MnP-type iron arsenide, ε_biax = -2.4% in the (010) plane | WC | calculated band gap 0.0 eV; vs experimental value: unstrained FeAs (Pnma): band gap 0 eV (metallic, no gap)
GeSi2N4 (space group Imma, No. 74), ε_biax = -0.8% in the (001) plane | GFN1-xTB (tight binding) | volume 9 Å³/atom
CdV2O4 (space group I41/a) | PBE+U | largest spin moment on one atom 1.910 μB; vs experimental value: CdV2O4 (I41/amd): ordered moment 1.19 μB (powder, for V)
TaP (tantalum phosphide) (space group I41md, No. 109) | LDA | volume 15 Å³/atom
ordered In0.5Ga0.5Te (space group P63mc, No. 186) | PBE+D3(BJ) | lowest optical phonon at the zone centre (negative if imaginary) 18.82 cm⁻¹
NiPd2Zn (space group P4/mmm, No. 123) | PBE | density of states within about 0.2 eV of the Fermi level 0.782 states/eV per atom | mean Fermi velocity 2.799 10⁵ m/s | spin polarisation near the Fermi level -27.49 %
FeCoNi (space group P3m1, No. 156) | PBEsol | volume 11 Å³/atom
GaSe (gallium selenide), freestanding sheet, uniaxial strain of +1% parallel to the shortest primitive vector | r2SCAN | energy relative to the unstrained cell 0.612 meV/atom | uniaxial stress, positive in tension 0.757 N/m
In2GaP3 (space group P3m1, No. 156) | HSE06@PBE | calculated band gap 1.1 eV
PbSiC2 (space group P-4m2) | PET-OMAD-S (machine-learned potential) | lowest optical phonon at the zone centre (negative if imaginary) 183.5 cm⁻¹
HfGeZr2O8 (space group P1), -0.75% uniaxial strain along [100] | WC | calculated smallest direct gap 3.901 eV
In2PI (space group P3m1), +1.6% biaxial strain in the (0001) plane, other dimensions held | PBE+D3(BJ) | density of states within about 0.4 eV of the Fermi level 0.216 states/eV per atom | energy relative to the unstrained cell 3.454 meV/atom | mean in-plane stress, positive in tension 1.216 GPa
ZrCd (space group P4/nmm) | LAK | energy of formation -0.1 eV/atom
BiNbO4 (bismuth niobate) (space group Cmmm, No. 65) | PBEsol | mean electron mass 0.52 m_e
ZrWN2 (space group R-3m, No. 166) | LDA (remark: doubtful: it includes the strain energy of another functional's geometry) | energy of formation -1.2 eV/atom
GeBi3SbTe7 (space group P3m1) | rVV10 | energy of formation -0.2 eV/atom